- 3R-tantalum(IV) sulfide: r2SCAN+rVV10 cell volume per atom 19.6 Å^3/atom [experiment: TaS2 (Fmm2): volume 35.06 Å³/atom (diffraction)]
- β-cristobalite silicon dioxide (space group I-42d): GW (G₀W₀@PBE) calculated E_gap 8.85 eV [experiment: SiO2 (amorphous, fused silica): band gap 8.9 eV]
- cubic AlPdZn2 (space group F-43m): revPBE calculated E_gap 0.00 eV
- orthorhombic BiCl2CuS (space group Cmcm): MACE-MPA-0 (machine-learned potential) cell volume per atom 22.8 Å^3/atom [experiment: volume 21.81 Å³/atom (diffraction)]